First-principles data

| Crystal | Symmetry | Case | Method | Remark | Result | lab value |
|---|---|---|---|---|---|---|
| BaHgO2 | R-3m | - | PET-OMAD-S (machine-learned potential) | - | bulk modulus 50 GPa | - |
| InGaAlN3 | P3m1 | -2.4% biaxial strain in the (0001) plane | LAK | - | average volume per atom 12 Å^3/atom | - |
| AlCuPt | Imm2, orthorhombic | - | LDA | - | E_form -0.6 eV per atom | - |
| B2 RuSc | Pm3̄m, cubic | - | PBEsol | - | elastic modulus C44 47.70 GPa; isotropic Poisson ratio (VRH) 0.338; isotropic aggregate V_P 5.528 km/s; shear sound speed (polycrystalline) 2.735 km/s; Debye temperature (elastic) 363.4 K | - |
| zinc blende AlP | - | (110)-plane biaxial strain: +1.6%, cell clamped out of plane | GFN1-xTB (tight binding) | without LO-TO splitting | ω_max(Γ) 353 1/cm | unstrained AlP (zincblende, F-43m): zone-centre TO phonon 439.4 cm⁻¹ (single crystal) |
| GaInP₂ | P3m1, trigonal | cell parameters taken from InAlP₂ | LDA | - | effective mass of electrons 0.08 m₀ | GaInP2 (alloy, F-43m): electron mass 0.092 m_e (film, optically detected cyclotron resonance) |
| rock salt MgO | - | - | PET-MAD-S 1.6 (machine-learned potential) | - | average volume per atom 9 Å^3/atom | volume 9.28 Å³/atom (77 K, diffraction) |
| cubic K₂CsSb | - | - | r2SCAN | - | average volume per atom 40 Å^3/atom | - |
| LaAuSn | P63mc | - | r2SCAN | - | calculated density 9.537 g/cm^3; mean NN distance 2.940 Å; lattice parameter a 4.760 Å; lattice parameter c 8.067 Å; average Sn-site bond length (3 nearest neighbors) 2.809 Å | a = 4.738, c = 7.863 Å (LiGaGe-type hexagonal, single crystal, 296 K, single-crystal XRD) |
| cubic CdCsBr₃ | - | - | PW91 | - | effective mass of electrons 0.14 m₀ | - |
| Tc | Fm3̄m, cubic | - | LDA | - | density of states within about 0.2 eV of the Fermi energy 1.068 states/eV per atom; Fermi-surface average of v_F 7.082 10⁵ m/s; Hill-averaged shear modulus G_H 157.9 GPa; Young's modulus (Voigt–Reuss–Hill average) 411.6 GPa; elastic modulus C11 503.2 GPa; elastic modulus C12 270.6 GPa | Tc (hcp, P63/mmc): shear modulus 123 GPa (polycrystal, 298 K), Young's modulus 322 GPa (polycrystal, 298 K) |
| D03 Cu₃Sb | - | - | r2SCAN | - | density of states within about 0.2 eV of the Fermi energy 0.282 states/eV per atom; Fermi-surface average of v_F 6.509 10⁵ m/s | - |
| AuCu3-type In₃Y | - | cell parameters taken from YSn₃ | r2SCAN | - | Fermi-surface average of v_F 7.027 10⁵ m/s; Hill-averaged shear modulus G_H 22.43 GPa; Young's modulus (Voigt–Reuss–Hill average) 58.11 GPa; elastic modulus C11 78.41 GPa; elastic modulus C12 31.72 GPa; elastic modulus C44 21.84 GPa | - |
| InBSbP | P3m1, trigonal | - | r2SCAN | - | average volume per atom 21 Å^3/atom | - |
| GaBAs₂ | R3m, rhombohedral | under biaxial strain of -2.25% in the (0001) plane | LAK | - | average volume per atom 18 Å^3/atom | - |
| zinc blende CdS | - | under biaxial strain of +1.5% in the (001) plane | PBEsol | doubtful | ε(0) 10 | unstrained CdS (P63mc): static permittivity 8.9 (300 K) |
| Sn₃Cu | P4/mmm, tetragonal | - | PBE | - | density of states within about 0.2 eV of the Fermi energy 0.448 states/eV per atom | - |
| CaCu2Si2 | I4/mmm | - | PBEsol | - | calculated density 4.712 g/cm^3; mean NN distance 2.508 Å; lattice parameter a 4.007 Å; lattice parameter c 9.803 Å; average Cu-site bond length (4 nearest neighbors) 2.371 Å | a = 4.04, c = 10 Å (diffraction) |
| L12 Zn₃Ti | - | - | r2SCAN | - | density of states within about 0.2 eV of the Fermi energy 0.738 states/eV per atom; Fermi-surface average of v_F 3.841 10⁵ m/s; ħω_p (directional average) 5.055 eV; direction-averaged ρλ 9.098 10⁻¹⁶ Ω m² | - |
| Mo₃Ta | P4/mmm, tetragonal | - | r2SCAN | - | bulk resistivity at room temperature 5 μΩ-cm | - |
| beta-cristobalite SiO₂ | I4̄2d, tetragonal | - | HSE06@PBE | - | computed band gap 7.6 eV | SiO2 (phase not stated): band gap 9.0 eV (indirect) |
| rock-salt RbI | Fm-3m | - | r2SCAN | - | effective mass of electrons 0.34 m₀ | electron mass 0.72 m_e (polaron mass, cyclotron resonance) |
| KF | Fm-3m | at 9 GPa | WC | - | computed band gap 7.2 eV | KF (Fm-3m) at ambient pressure: band gap 10.8 eV |
| scheelite-type MoPbO₄ | - | - | LDA | - | E_form -2.1 eV per atom | formation enthalpy -1051.9 kJ/mol (wulfenite, 298.15 K) |
| GeSiC2 | P-4m2 | +2% biaxial strain in the (100) plane | PET-OMat-S+D3(BJ) (machine-learned potential) | - | ΔE vs. the undeformed cell 13.00 meV atom⁻¹; mean in-plane stress σ_∥ (positive = tensile) 9.124 GPa | - |
| MgGeP2 | I-42d | - | HSE06@PBE | - | computed band gap 2.0 eV | MgGeP2 (sphalerite, F-43m): band gap 2.0 eV |
| Au₂S | Pn3̄m, cubic | under biaxial strain of +1% in the (001) plane | PW91 | - | average volume per atom 26 Å^3/atom | unstrained Au2S (Pn-3m): volume 21.09 Å³/atom (diffraction) |
| delta′-NbN | P63/mmc | - | PBEsol | - | ρλ perpendicular to the c-axis 23.90 10⁻¹⁶ Ω m²; ρλ along the c-axis 16.05 10⁻¹⁶ Ω m² | - |
| KH | Fm3̄m, cubic | - | PBEsol | - | Hill-averaged shear modulus G_H 11.14 GPa; Young's modulus (Voigt–Reuss–Hill average) 26.71 GPa; elastic modulus C11 32.13 GPa; elastic modulus C12 6.15 GPa; elastic modulus C44 10.05 GPa; ω_max(Γ) of the simulation cell 651.4 1/cm | - |
| PbSb₂O₆ | P3̄1m, trigonal | external pressure of 6 GPa | LDA | - | computed E_g (direct) 2.338 eV | - |
| AlRu | P2₁3, cubic | - | PBEsol | - | computed band gap 0.0 eV | AlRu (Pm-3m): band gap 0 eV (metallic, no gap) |
| ε-Ti₂N | - | (001)-plane biaxial strain: +3.6%, cell clamped out of plane | MACE-MPA-0 (machine-learned potential) | - | ΔE vs. the undeformed cell 39.49 meV atom⁻¹; mean in-plane stress σ_∥ (positive = tensile) 12.97 GPa | - |